Simulation summary

| Compound | Space group | Functional | Remark | Result | experiment |
|---|---|---|---|---|---|
| MoCr2Pt8 | C2/m | DFT (r2SCAN) | - | plasma frequency 2.43 eV; rms Fermi velocity 2.02 ×10⁵ m/s; resistivity times mean free path 19.0 ×10⁻¹⁶ Ω m²; lowest plasma frequency 2.06 eV; highest plasma frequency 2.71 eV; resistivity times mean free path along best axis 15.4 ×10⁻¹⁶ Ω m² | - |
| Cu$_3$P$_2$Se$_8$ | #164 | r2SCAN+rVV10 shifted to the HSE06 gap | - | refractive index at long wavelengths 3.37; electronic permittivity 11.4; refractive index at 589 nm 3.45; birefringence at long wavelengths 0.180; birefringence at 589 nm 0.555; onset of direct absorption at 1 per μm 1.04 eV | - |
| NiRhSn$_2$ | #164 | DFT (r2SCAN) | - | resistivity times mean free path along worst axis 18.4 ×10⁻¹⁶ Ω m² | - |
| Y$_3$CoAlS$_7$ | #173 | DFT (r2SCAN) | - | field gradient Vzz (Y) -5.66 ×10²¹ V/m²; field gradient's asymmetry (Y) 0.22; field gradient Vzz (Co) 11.3 ×10²¹ V/m²; field gradient's asymmetry (Co) 0.00; quadrupole coupling size (Co) 115 MHz; highest NQR line (Co) 24.6 MHz | - |
| LaCuGa$_4$ | #63 | DFT (r2SCAN) | - | colour CIELAB (L*) 85; colour CIELAB (a*) 0.00; colour CIELAB (b*) 3; colour CIELAB (C*) 3 | - |
| Ni$_5$Ge$_3$ | #65 | DFT (r2SCAN) | - | resistivity times mean free path along worst axis 15.1 ×10⁻¹⁶ Ω m² | - |
| CaY$_3$Ag$_2$ | #26 | DFT (r2SCAN) | - | nearest neighbours (Y–Ag) 2.92 Å; nearest neighbours (Ca–Ag) 3.07 Å | - |
| SrNpIrO$_6$ | #163 | r2SCAN+U | - | calculated least direct gap 0.50 eV | - |
| Nb4V2Zn3C3 | C2/c | DFT (r2SCAN) | - | calculated band gap 0.00 eV | - |
| Nb3Rh3Pd2 | Immm | DFT (r2SCAN) | - | nearest neighbours (Nb–Rh) 2.74 Å; nearest neighbours (Pd–Pd) 2.74 Å | - |
| Cs$_3$GdF$_6$ | #87 | DFT (r2SCAN) | - | mean Bader basin volume (Cs) 37.6 Å³; mean Bader basin volume (Gd) 14.6 Å³; mean Bader basin volume (F) 18.7 Å³ | - |
| Pd$_8$Ge$_2$S | #12 | DFT (r2SCAN) | - | interband ε2 (0.5 eV) 67; interband ε2 (0.75 eV) 34; interband ε2 (1 eV) 23; interband ε2 (1.25 eV) 24; interband ε2 (1.5 eV) 22; interband ε2 (2 eV) 20 | - |
| LaCoRuB$_2$ | #119 | DFT (r2SCAN) | - | volume 14.6 Å³ per atom | - |
| hexagonal close-packed Sm | - | DFT (r2SCAN) | - | bulk over shear modulus 1.63; longitudinal sound speed 2.97 km/s; transverse sound speed 1.73 km/s; mean sound speed 1.92 km/s; Debye temperature 175 K; minimum lattice thermal conductivity 0.34 W/(m K) | Sm (R-3m): longitudinal speed of sound 2.875 km/s (293 K), transverse speed of sound 1.64 km/s; Sm (α): Debye temperature 169 K (from elastic constants, at 0 K) |
| MgScHfS$_4$ | #74 | DFT (r2SCAN) | - | states at the Fermi level 0.37 per eV per atom | - |
| Sr2Ca2CuCo3O12 | Pm | hybrid DFT (HSE06) | - | sizes of the largest moments within atomic spheres (Co) 2.55 μB; sizes of the largest moments within atomic spheres (Cu) 0.92 μB; sizes of the largest moments within atomic spheres (O) 0.15 μB | - |
| Sc$_3$RhInAl$_2$Ge$_2$ | #38 | DFT (r2SCAN) | - | field gradient Vzz (Rh) -4.27 ×10²¹ V/m²; field gradient's asymmetry (Rh) 0.02; field gradient Vzz (In) -11.9 ×10²¹ V/m²; field gradient's asymmetry (In) 0.54; quadrupole coupling size (In) 222 MHz; highest NQR line (In) 36.1 MHz | - |
| Ba$_2$Pd$_4$GaGe$_3$ | #115 | DFT (r2SCAN) | - | absorption of a small sphere in water (400 to 700 nm) 33 μm²/μm³; absorption of a small sphere in water (700 to 1350 nm) 4.9 μm²/μm³ | - |
| CsTcF5 | Pmc21 | DFT (r2SCAN) | - | magnetic moment 0.00 μB per atom | - |
| CaBi$_2$O(BO$_3$)$_2$ | #62 | r2SCAN+rVV10 shifted to the HSE06 gap | - | onset of direct absorption at 1 per μm 4.43 eV; calculated onset above band gap 0.04 eV; onset of direct absorption at 10 per μm 4.98 eV; direct absorption at 589 nm 0.00 per μm; efficiency of an ideal solar cell 0.5 μm thick by direct absorption 0.0 % | - |
| LaIrCuIn5 | Imm2 | DFT (r2SCAN) | - | states at Fermi level with spin-orbit coupling 0.39 per eV per atom | - |
| Cr4Ge2CN | P-3m1 | DFT (r2SCAN) | metallic, and in good metals electrons carry most of the heat | bulk over shear modulus 1.85; longitudinal sound speed 6.37 km/s; transverse sound speed 3.57 km/s; mean sound speed 3.97 km/s; Debye temperature 520 K; minimum lattice thermal conductivity 1.5 W/(m K) | - |
| CaYAl6 | Pmm2 | DFT (r2SCAN) | - | reflectance (450 nm) 65 %; reflectance (550 nm) 65 %; reflectance (633 nm) 65 %; reflectance (650 nm) 65 % | - |
| CoTiI$_6$ | #12 | r2SCAN+U+rVV10 | - | nearest neighbours (Ti–I) 2.75 Å; nearest neighbours (Co–I) 2.78 Å | - |